According to SG4, BaAg4Zn4(001) (I4/m, no. 87) (slab thickness = 9.1 Å) (remark: doubtful) has a density of states within about 0.2 eV of the Fermi energy of 0.420 states/eV per atom.
According to EAM (force field), CoAl3 (P4_2/mnm, no. 136) has a volume of 15 Å^3/atom.
At the PET-OMat-S (machine-learned potential) level, Co5Cu2 (P3m1) shows an enthalpy of formation of 0.1 eV per atom.
According to r²SCAN, Ni5Ge (Cmmm, no. 65) has a net spin moment of 0.3 Bohr magnetons per atom.
According to GGA-PBEsol, the (001) surface of MnFe2Pt8 (C2/m) (11.8 Å film) has a net spin moment of 1.1 Bohr magnetons per atom.
According to HSE, Ag4Cu (Pmmm, no. 47) (remark: doubtful: it includes the strain energy of another functional's geometry) has an enthalpy of formation of 0.1 eV per atom.
At the DFT-LDA level, Ga substituting for Al in MgLa3Al2 (P4/mmm) (1 in 8) shows a density of states within about 0.4 eV of the Fermi energy of 0.826 states/eV per atom.
At the optB88-vdW level, CaLaS2(110) (P4/mmm, no. 123) (slab thickness = 14.3 Å) (remark: doubtful: it includes the strain energy of another functional's geometry) shows a surface energy γ of 0.7 J m-2.
According to r2SCAN+D4, Cd on the Bi site in Bi2O2Se (bismuth oxyselenide) (I4/mmm, no. 139) (1 of 10 replaced) has a maximum local spin moment of 0.192 μB.
According to MACE-MPA-0 (machine-learned potential), Hf2WCr3 (R-3m, no. 166) has a VRH shear modulus G of 81.11 GPa, an aggregate Young's modulus Y (VRH) of 216.8 GPa, an elastic stiffness constant C11 of 316.9 GPa, an elastic stiffness constant C12 of 153.7 GPa, an elastic stiffness constant C13 of 168.1 GPa and an elastic stiffness constant C33 of 392.5 GPa.
According to PET-OMAD-S (machine-learned potential), Cd4GaP7 (P1, no. 1) (pair in the middle configuration) has a defect–defect interaction energy (negative if attractive) of -0.053 eV.
According to PET-OMat-S (machine-learned potential), Mg4La5Al(110) (P4/mmm, no. 123) (slab thickness = 10.9 Å) has a surface energy γ of 0.7 J m-2.
According to GGA-PBEsol, the (100) surface of BaSr2Pd2 (Cmc21) (8.9 Å film) has a work function φ of 2.6 eV.
At the r²SCAN level, TaMn2Al (Fm-3m) shows a net spin moment of 1.1 Bohr magnetons per atom.
According to rMGGAC, 1T-palladium diselenide(11-20) (slab thickness = 7.5 Å) has a work function φ of 4.8 eV. Measurements on PdSe2 (puckered pentagonal layered, Pbca) find a work function of 4.88 eV (film, 20 layers, Kelvin probe force microscopy).
According to GGA-PBEsol, Mg6S5Te (C222) (remark: doubtful) has a directionally averaged hole effective mass (harmonic mean) of 1.001 m_e.
At the GGA-PBEsol level, Mn3Co4Ga (I4/mmm, no. 139) shows a polycrystalline transverse sound velocity of 3.590 km s⁻¹ and a Debye characteristic temperature from elastic data of 533.9 K.
According to HSE, a neutral Ge vacancy defect (site 2 of 5) in ordered Sn0.3125Ge0.3125Si0.375 (P1, no. 1) (supercell of 32 atoms) has a theoretical occupied-unoccupied gap of 0.000 eV.
At the HSE level, ScPdIn2(110) (C2/m, no. 12) (slab thickness = 9.0 Å) (remark: doubtful: it includes the strain energy of another functional's geometry) shows a surface energy γ of 1.1 J m-2.
According to PET-MAD-S 1.6 (machine-learned potential), a (10-11)-oriented surface of Ba2N (dibarium nitride) (R-3m, no. 166) (slab thickness = 13.4 Å) has a surface energy γ of 0.3 J m-2.
At the r²SCAN level, Ag2Ge4As3P3 (P1) shows a ΔE_mix vs. Cc AgGe2P3 and Cc AgGe2As3 of 17.14 meV/atom.
According to r2SCAN+D3(BJ)-ATM, γ-trisilicon tetranitride (Fd-3m, no. 227) has a theoretical maximum gap around the Fermi energy of 4.057 eV and a theoretical occupied-unoccupied gap of 4.057 eV. When Si3N4 (Fd-3m) is measured, the band gap is 5.05 eV.
At the HSE level, the (010) surface of Zn5SSe2Te2 (Cm) (8.2 Å film) shows an E_vac − E_VBM of 6.1 eV.
At the r²SCAN level, In substituting for Sn in Zr6PdSn2 (P31m) (1 in 6) shows an a-axis length of 8.053 Å, a unit-cell parameter c of 3.543 Å, a mean distance between the dopant and its 9 nearest neighbours of 3.049 Å and a per-atom volume change ΔV/V_0 of 0.068 %.